DFT results

[r2SCAN meta-GGA] KSn₂Cl₅ (potassium tin chloride) (space group #69), Rb substituting for K, site fraction 1/4: calculated max. energy gap near E_F = 3.255 eV, calculated HOMO-LUMO gap = 3.255 eV
[DFT (PBE)] rock-salt BaS (space group Fm-3m), Br substituting for S, 1 in 16: calculated max. energy gap near E_F = 2.207 eV, calculated HOMO-LUMO gap = 0.000 eV; vs lab value: undoped BaS (rock salt, Fm-3m): band gap 3.8 eV
[PBEsol+U] Pb3ZrTi2O9 (space group Pmm2), N_O (site 2 of 6), 11.1% N: calculated max. energy gap near E_F = 1.941 eV, calculated HOMO-LUMO gap = 0.000 eV
[HSE03] HfTi3O8 (space group Cm), neutral V_O (site 1 of 8), 36-atom cell: calculated max. energy gap near E_F = 3.118 eV, calculated HOMO-LUMO gap = 0.000 eV, highest spin moment of any atom = 0.384 Bohr magnetons
[PBE+D3] Sb2As2Se3Te3 (space group Cm), I_Se (site 1 of 3), 1 in 9: calculated max. energy gap near E_F = 0.288 eV, calculated HOMO-LUMO gap = 0.000 eV
[GLLB-SC] Mg2NCl (space group R-3m), neutral Mg_i, 28-atom cell: calculated max. energy gap near E_F = 2.212 eV, calculated HOMO-LUMO gap = 1.914 eV
[SCAN] Li6GeMoO8 (space group P2), neutral Mo_Li (site 5 of 6), 32-atom cell (remark: doubtful): calculated max. energy gap near E_F = 0.790 eV
[DFT (PBE)] MgZn3O4 (space group Cm), Sn_Zn (site 2 of 3), 1 in 12: calculated max. energy gap near E_F = 0.469 eV, calculated HOMO-LUMO gap = 0.358 eV; vs lab value: MgZn3O4 (alloy, P63mc): band gap 3.83 eV (film, optical absorption)
[HSE06 hybrid DFT] TiSiO4 (space group Cmmm): calculated max. energy gap near E_F = 2.641 eV, calculated HOMO-LUMO gap = 2.641 eV
[HSE06@PBE] PbSiO3 (space group Pm-3m), neutral Si_Pb, 40-atom cell: calculated max. energy gap near E_F = 2.809 eV, calculated HOMO-LUMO gap = 2.809 eV
[PBE+D3] MgZn4O5 (space group I-4m2), Cl_O (site 3 of 3), 20% Cl: calculated max. energy gap near E_F = 1.224 eV, calculated HOMO-LUMO gap = 0.000 eV; vs lab value: Mg0.2Zn0.8O (wurtzite, P63mc): band gap 3.58 eV (film, 300 K, UV-Vis transmittance and reflectance)
[DFT (PBEsol)] InGa4AlN6 (space group P3m1): calculated max. energy gap near E_F = 1.015 eV, calculated HOMO-LUMO gap = 1.015 eV